Computed values

WMoP2As2 in Cm, (100) biaxial strain, ε = -1% by PET-OMAD-S (machine-learned potential) → cell volume per atom 15.4 Å³/atom
GeSc2Te4 in R3m by rev-vdW-DF2 → cell volume per atom 28.9 Å³/atom
V5B2Si T2 phase by r2SCAN → cell volume per atom 11.1 Å³/atom [measured: volume = 11.38 Å³/atom (diffraction)]
L12 AuAg3 in Pm-3m by PBEsol → cell volume per atom 16.7 Å³/atom
InSc2AlN4 in P-4m2, (001) biaxial strain, ε = +1.5% by PBEsol → cell volume per atom 13.6 Å³/atom
Ba2ZrTiO6 in P4/mmm, under uniaxial strain of +1% in the [001] direction by PBE → cell volume per atom 14.2 Å³/atom
IrCu in Cmmm by PBE → cell volume per atom 13.7 Å³/atom
GeSi2N4 in Imma by r2SCAN → cell volume per atom 8.8 Å³/atom
SnMgSTe in Pmn2_1 by LDA → cell volume per atom 25.6 Å³/atom
HfO2 in Pbca by PBE → cell volume per atom 13.2 Å³/atom [measured: volume = 11.04 Å³/atom (diffraction)]
PdNi6Cu2Sn3 in P-3m1, under 4.5 GPa pressure by r2SCAN → cell volume per atom 12.9 Å³/atom
MnFeGaAs in P2_1 by PET-OMat-S (machine-learned potential) → cell volume per atom 13.3 Å³/atom
Co2PtNi2 in R3m, (0001) biaxial strain, ε = -1.2% by PET-OMat-S (machine-learned potential) → cell volume per atom 11.9 Å³/atom
Pd2GeSi in P21/m, +2.25% biaxial strain in the (010) plane by SevenNet-l3i5 (machine-learned potential) → cell volume per atom 16.1 Å³/atom
SiSn in I-4m2 by PBEsol → cell volume per atom 21.0 Å³/atom
Ag5PS4Cl2 in Amm2 by r2SCAN → cell volume per atom 21.5 Å³/atom [measured: volume = 21.53 Å³/atom (diffraction)]